DFT results

SrCaMg4In2O2 (space group P4/mmm, tetragonal), superlattice period 2 + 2 | PBEsol | formation energy from the elements -1.09 eV/atom
CuAu-ordered CuInS2 (space group P-4m2, tetragonal) | r²SCAN | cell length a 3.932 angstrom | c lattice constant 5.488 angstrom | density ρ 4.745 g/cm³ | ⟨dNN⟩ 2.357 angstrom | average bond length from S to its 4 closest atoms 2.401 angstrom; vs experiment: a = 3.932, c = 5.498 Å (single crystal, single-crystal X-ray diffraction); CuInS2 (chalcopyrite, I-42d): density = 4.71 g/cm³
AgPtB (space group P-3m1), 4 + 4 superlattice | PBEsol | volume 13.0 Å³/atom
Ti4GeBCP (space group P-6m2, hexagonal), superlattice period 2 + 2 | PET-OMat-S (machine-learned potential) | B0 150 GPa
D022 VNi3 (space group I4/mmm, tetragonal) | r²SCAN | formation energy from the elements -0.23 eV/atom
KAgBr2 (space group P4/mmm), 1 + 1 superlattice | LDA | volume 26.6 Å³/atom
YZn2Al2 (space group P4/nmm) | r²SCAN | volume 18.2 Å³/atom
LaPdAl2 (space group Cmcm, orthorhombic) | PET-MAD-S 1.6 (machine-learned potential) | θD from elastic constants 268.6 K